Computed values

| compound | symmetry | case | theory | remark | result | measured |
|---|---|---|---|---|---|---|
| TiWAl | #187 | at p = 2.5 GPa | RPBE | - | density of states at the Fermi energy 0.459 states/eV per atom; average Fermi velocity 4.908 10⁵ m/s | - |
| NiPt | #187 | in the NiAg lattice | GGA-PBE | - | density of states at the Fermi energy 1.936 states/eV per atom; spin polarisation of the electronic states near the Fermi level -78.26 %; maximum site-projected spin moment 0.824 μ_B | unstrained Ni0.5Pt0.5 (alloy, Fm-3m): ordered moment = 0.28 μB (for Ni, magnetic diffuse neutron scattering) |
| Au2ZnSnTe4 | I-42m | +3.38% shear strain between [110] and [001] | GGA-PBE | - | density of states at the Fermi energy 0.196 states/eV per atom | - |
| TaNbP2 | #156 | - | r²SCAN | - | density of states at the Fermi energy 0.481 states/eV per atom; average Fermi velocity 1.970 10⁵ m/s | - |
| ZnSiPBi | #160 | - | GGA-PBE | doubtful: the k-mesh, or the interpolation on it, may be too coarse | density of states at the Fermi energy 0.666 states/eV per atom; average Fermi velocity 5.186 10⁵ m/s | - |
| face-centered cubic Co | - | ferromagnetic configuration | GGA-PBE | - | density of states at the Fermi energy 1.238 states/eV per atom; average Fermi velocity 3.718 10⁵ m/s; spin polarisation of the electronic states near the Fermi level -73.55 %; maximum site-projected spin moment 1.745 μ_B | Co (cubic close-packed (fcc), nanocrystalline, Fm-3m): ordered moment = 1.8 μB (film, 21.6 nm, for Co, 300 K, SQUID magnetometry) |
| CsRbFe4As4 | Cmmm | - | DFT-LDA | - | density of states at the Fermi energy 0.989 states/eV per atom; spin polarisation of the electronic states near the Fermi level -61.35 %; maximum site-projected spin moment 0.739 μ_B | - |
| Cs2AuAsCl6 | #123 | - | GGA-PBEsol | doubtful: the k-mesh, or the interpolation on it, may be too coarse | density of states at the Fermi energy 0.122 states/eV per atom | - |
| LaAgO2 | #187 | biaxially strained by -4.5% in the (0001) plane, cell otherwise fixed | PW91 | - | density of states at the Fermi energy 0.037 states/eV per atom | - |
| SnGe | C2/m | - | r²SCAN | - | density of states at the Fermi energy 0.441 states/eV per atom | - |
| NbPtS2Se2 | P2/m | - | GGA-PBE | - | density of states at the Fermi energy 0.725 states/eV per atom | - |
| Li2PdIn | F-43m | +1% uniaxial strain along [111] | GGA-PBEsol | - | density of states at the Fermi energy 0.385 states/eV per atom; average Fermi velocity 8.648 10⁵ m/s | - |